Calculated properties

PBE gives a sheet of Bi2SeTe2 (+2% uniaxial strain in its plane, at right angles to a shortest lattice vector, other dimensions held) an electron effective mass of 0.10 m_e.
PBEsol gives Ge<sub>2</sub>TaZr (#25) a density of states within about 0.2 eV of the Fermi level of 0.480 states/eV per atom.
PBE predicts that a freestanding sheet of La<sub>2</sub>MnSe<sub>2</sub>Te<sub>2</sub> has an electron effective mass of 0.69 m_e.
r2SCAN gives Sn (#148) a volume of 31.4 Å³/atom. As measured, Sn (I41/amd) has a volume of 27.06 Å³/atom (298 K, diffraction).
PBE gives Cd<sub>2</sub>Mg<sub>2</sub>Se<sub>3</sub>Te (#160) a hole mass (harmonic mean over directions) of 0.409 m_e.
r2SCAN gives NaFeZn3F9 (P-6c2) a largest spin moment on one atom of 3.740 μB.
GFN1-xTB (tight binding) gives 6H-CGe (#186) (P63mc starting geometry (form 1)) a shear modulus (Hill average) of 108.8 GPa, a Young's modulus (Hill average) of 266.0 GPa, an energy relative to the P3m1 structure of -0.74 meV/atom, a Poisson's ratio (Hill average) of 0.222 and a Vickers hardness (empirical estimate) of 16.43 GPa.
PBEsol gives BiMn<sub>3</sub>Ni<sub>3</sub>P<sub>2</sub> (#174) (remark: doubtful: it includes the strain energy of another functional's geometry) a formation energy of -0.25 eV/atom.
GFN1-xTB (tight binding) predicts that Ge3Si (P-4m2) (+2% uniaxial strain along [001]) has a volume of 23.9 Å³/atom.
PBE+D3 gives In2GaAl2N5 (R3m) a hole mass (harmonic mean over directions) of 0.449 m_e.
r2SCAN gives AsAu<sub>3</sub>S<sub>3</sub> (#160) (remark: without LO-TO splitting) a highest zone-center phonon of 351 cm-1.
PBE gives N<sub>2</sub>NbTi (#123) (uniaxial strain ε = +0.5% along [110]) a density of states within about 0.2 eV of the Fermi level of 0.455 states/eV per atom, a mean Fermi velocity of 8.035 10⁵ m/s, an energy relative to the unstrained cell of 0.398 meV/atom and a uniaxial stress, positive in tension of 2.978 GPa.
PBEsol gives NbW2CN2 (Cm) (+0.75% biaxial strain in the (001) plane) a longest distance from W to its first shell of neighbours of 2.219 Å and a strain normal to the (001) plane of -0.495 %.
LDA gives Al<sub>5</sub>InN<sub>6</sub> (#156) (under biaxial strain of -2.4% in the (0001) plane) an energy relative to the unstrained cell of 18.37 meV/atom and a mean in-plane stress, positive in tension of -11.03 GPa.
rigid-ion Morse (force field) predicts that ilmenite O<sub>3</sub>SnZn (under biaxial strain of +3% in the (0001) plane) has a lowest optical phonon at the zone centre (negative if imaginary) of 106.4 cm⁻¹.
LDA (VWN) predicts that HgIn (#166) (under biaxial strain of -2.4% in the (0001) plane) has a density of states within about 0.2 eV of the Fermi level of 0.396 states/eV per atom and a mean Fermi velocity of 12.76 10⁵ m/s.
SevenNet-l3i5 (machine-learned potential) predicts that Co<sub>2</sub>NiSi<sub>2</sub>V (#11) has a formation energy of -0.56 eV/atom.
PBEsol predicts that CoGa2O4 (Fd-3m) has a hole mass (harmonic mean over directions) of 3.121 m_e.
r2SCAN predicts that N<sub>2</sub>ScY (#123) has a volume of 13.2 Å³/atom.
PET-OMat-S+D3(BJ) (machine-learned potential) predicts that cubic Br<sub>3</sub>CdCs has a volume of 34.1 Å³/atom. Measurements on Br3CdCs (Pm-3m) find a volume of 30.28 Å³/atom (diffraction).
PBEsol gives YNbO4 (P21) (-0.8% biaxial strain in the (100) plane) a longest distance from Nb to its first shell of neighbours of 2.160 Å and a strain normal to the (100) plane of 0.616 %.
PBEsol gives LaO<sub>3</sub>Sc (#156) (P = 12 GPa) a lowest optical phonon at the zone centre (negative if imaginary) of 156.7 cm⁻¹, a mean electronic relative permittivity of 5.228, a long-wavelength refractive index (mean over directions) of 2.286 and a birefringence (extraordinary less ordinary index) of -0.053. In experiments on LaO3Sc (Pnma), the refractive index is 2.15 (film, ellipsometry at 400 nm).
PBEsol predicts that KLaO<sub>6</sub>Ru<sub>2</sub> (#121) has a magnetic moment of 0.30 μB/atom.
revPBE predicts that AlInN<sub>2</sub> (#160) (P = 1.5 GPa) has a computed smallest direct gap of 0.755 eV. Measurements on Al0.5In0.5N (alloy, wurtzite, P63mc) find an optical gap of 2.56 eV (film, sputtered on sapphire, degenerate n-type 10^20-10^21 cm-3, Burstein-Moss shifted).